First-principles data

Task: estimate the GGA-PBEsol result for the (010) face of ordered NiGe0.5Si0.5 (P2_1/m, monoclinic) (5.1 Å film).
Answer: surface energy 1.85 J/m^2

Task: estimate the r2SCAN+rVV10 result for a tantalum-on-niobium substitution (TaNb) (next to 4 S and 2 Se) in Nb1 S1 Se3 W1 (Pmm2, orthorhombic) (1 in 4) (remark: doubtful: the cells may differ in a second way, such as a distortion that only some of them made, so their differences needn't come from the stated change).
Answer: average DOS within approximately ±0.4 eV of the Fermi level 0.359 states/eV per atom

Q: What does GGA-PBE give for ordered Cd0.5Hg0.5Te0.25Se0.75 (P3m1, trigonal) (remark: doubtful: it includes the strain energy of another functional's geometry)?
A: The CdHgTe2–CdHgSe2 mixing energy (P3m1 endmembers as reference) is 6.241 meV atom⁻¹.

Task: estimate the MACE-MPA-0 (machine-learned potential) result for MnFeB2 (Pmn21).
Answer: ΔHf -0.46 eV atom⁻¹

Task: estimate the GGA-PBEsol result for a sulfur-on-nitrogen substitution (SN) in δ-tungsten mononitride (1 in 18).
Answer: substitution energy E_sub 2.03 eV

Q: What does SevenNet-0 (machine-learned potential) give for a neutral vacancy on the oxygen sublattice (VO) (site 1 of 6) in Ge1 O6 Si1 Sn1 (P1, triclinic) (27-atom cell, from the pure elements)?
A: The formation energy is 4.10 eV.

In experiments on CuInO2 (R-3m), a = 3.292, c = 17.388 Å (diffraction).
Q: What does GGA-PBEsol give for delafossite copper indium oxide (R-3m, rhombohedral)?
A: The length of lattice vector a is 3.299 Å, the lattice parameter c is 17.37 Å, the crystallographic density Dx is 6.399 g/cm³, the mean NN distance is 1.922 Å and the shortest interatomic distance is 1.837 Å.

Task: estimate the HSE03 result for a neutral vacancy on the aluminum sublattice (VAl) in tetragonal gamma-lithium aluminate (32-atom cell).
Answer: theoretical maximum bandgap in the neighbourhood of the Fermi energy 3.972 eV, theoretical electronic gap between occupied and empty levels 0.977 eV, total spin moment per cell 3 μB and maximum spin magnetic moment on a single atom 0.585 μB

Measurements on ZnTiO3 (R-3) find a static permittivity of 19 (ilmenite, ceramic, microwave, 10 GHz).
Task: estimate the GGA-PBEsol result for hexagonal zinc metatitanate.
Answer: ε(0) 25.4

Q: What does GGA-PBEsol give for KH2OBr3 (Pc)?
A: The length of lattice vector a is 4.401 Å, the unit cell dimension b is 9.193 Å, the lattice parameter c is 8.760 Å, the crystallographic density Dx is 3.033 g/cm³, the mean NN distance is 1.859 Å and the lattice parameter β (conventional cell) is 113.5 °.

Task: estimate the GGA-PBEsol result for a neutral vacancy on the nitrogen sublattice (VN) in C2 Hf3 N1 (Immm, orthorhombic) (30-atom cell).
Answer: average DOS within approximately ±0.4 eV of the Fermi level 0.191 states/eV per atom

Task: estimate the GGA-PBEsol result for the (11-20) face of ordered In0.5Al0.5P0.5Sb0.5 (P3m1, trigonal) (4.2 Å film).
Answer: conduction band minimum below the vacuum level 3.76 eV

Task: estimate the GGA-PBE result for ordered Ga0.4Al0.6P0.4As0.6 (Cm, monoclinic).
Answer: bulk modulus B 71 GPa

Q: What does PET-MAD-S 1.6 (machine-learned potential) give for the (11-20) face of As1 Ga2 In1 Sb2 (P3m1, trigonal) (8.6 Å film)?
A: The surface energy is 0.45 J/m^2.

Q: What does GGA-PBE give for Ce2Ni5Cu5 (Amm2)?
A: The theoretical electronic band gap is 0.00 eV.

Q: What does SCAN give for Ga substituting for Cd in CdS (I4/mmm) (under +3% of biaxial strain in the (001) plane, 1 in 16)?
A: The theoretical electronic gap between occupied and empty levels is 0.000 eV.

Q: What does r²SCAN give for the (010) face of ZrSn2 intermetallic (Fddd, orthorhombic) (9.7 Å film) (remark: doubtful: it includes the strain energy of another functional's geometry)?
A: The surface energy is 1.12 J/m^2.

Task: estimate the GGA-PBE result for the (100) face of ordered Sc0.6Al0.4N (C2/m, monoclinic) (3.5 Å film).
Answer: mean NN distance 1.993 Å, z_max − z_min of the slab's atomic positions 3.040 Å and shortest interatomic distance 1.899 Å

Task: estimate the PET-MAD-S 1.6 (machine-learned potential) result for ordered WHf0.5Ti0.5O4 (Pmmm, orthorhombic).
Answer: volume 11.3 A^3/atom

Q: What does GGA-PBEsol give for Ag2HgSiTe4 (I-42m)?
A: The ΔHf is -0.06 eV atom⁻¹.

Q: What does rVV10 give for MoWTe4 (P-6m2)?
A: The length of lattice vector a is 3.598 Å and the lattice parameter c is 14.24 Å.

Q: What does SevenNet-0 (machine-learned potential) give for a neutral Bi-on-Si antisite in Ca6BiSiN2 (Fm-3m) (40-atom cell, from the pure elements)?
A: The formation energy is -1.53 eV.

Task: estimate the LDA result for hcp Cd (P63/mmc).
Answer: average DOS within approximately ±0.2 eV of the Fermi level 0.229 states/eV per atom

Experiment gives SrFeO3 (Pm-3m) a saturation moment per atom of 0.7 μB (in a saturating field, 4 K, pulsed-field magnetization along [111]).
Task: estimate the GGA-PBE result for cubic perovskite strontium ferrate(IV) (Pm-3m, cubic).
Answer: net spin moment 0.71 μB/atom

Q: What does Stillinger-Weber (force field) give for ordered ZnTe0.25S0.75 (P-43m, cubic)?
A: The Γ-point frequency of the computational cell's topmost phonon branch is 441.4 cm⁻¹ and the ZnTe–ZnS mixing energy (F-43m endmembers as reference) is 45.20 meV atom⁻¹.

Task: estimate the MACE-MPA-0+D3(BJ) (machine-learned potential) result for a 2D sheet of rhombohedral bismuth triiodide (2 layers).
Answer: energy of cleavage 0.21 J/m^2

Task: estimate the GW (G0W0 from PBE) result for TiSnO4 (P21/c).
Answer: theoretical electronic band gap 3.22 eV

Task: estimate the GGA-PBEsol result for the (001) surface of SnGe2O6 (C2/c) (7.9 Å film).
Answer: surface energy 1.37 J/m^2

Task: estimate the MACE-MPA-0 (machine-learned potential) result for Mn2Fe2Co intermetallic (Cm, monoclinic) (remark: without LO-TO splitting).
Answer: highest-frequency Γ mode without LO–TO splitting 209 cm⁻¹

Q: What does AM05 give for the (110) surface of HfTiSi4 (F222) (8.5 Å film)?
A: The work function Φ is 3.75 eV.

Task: estimate the GGA-PBEsol result for the (001) face of scheelite lanthanum niobate (8.8 Å film).
Answer: conduction band minimum below the vacuum level 2.95 eV

Q: What does PBE+D3(BJ) give for an antimony-on-molybdenum substitution (SbMo) in ordered W0.5Mo0.5S2 (P-6m2, hexagonal) (under +2.25% of biaxial strain in the (0001) plane, 25% Sb)?
A: The length of lattice vector a is 3.223 Å, the lattice parameter c is 11.98 Å, the mean dopant-site bond length (CN = 6) is 2.527 Å and the relative change in volume per atom is -0.431 %.